Simulation summary

| Crystal | Space group | Case | Theory | K0 [GPa] | measured |
|---|---|---|---|---|---|
| Be3Ni2Zr | No. 191 | - | r2SCAN | 163 | - |
| TiMnFe | Cmcm | - | r2SCAN | 119 | - |
| Re2BaKO6 | No. 123 | NSP calculation | r2SCAN | 216 | - |
| Al3InO3N2 | No. 186 | - | r2SCAN | 203 | - |
| lithium hexaboride (LiB6) | No. 225 | - | PBE | 183 | - |
| LiNiPdSi | F-43m | - | r2SCAN | 157 | - |
| yttrium borate (YBO3) | No. 8 | NSP calculation | r2SCAN | 162 | YBO3 (monoclinic pseudo-vaterite, C2/c): bulk modulus = 164 GPa (high-pressure powder XRD) |
| TiNiSi-type CoMnGe | - | - | r2SCAN | 152 | - |
| Ir3La2Si2 | No. 38 | - | PBE | 139 | - |
| Hf3Sc4O12 | No. 2 | - | r2SCAN | 196 | - |
| D022 TaAl3 | I4/mmm | - | PBE | 132 | - |
| PbCa | No. 123 | - | r2SCAN | 39 | - |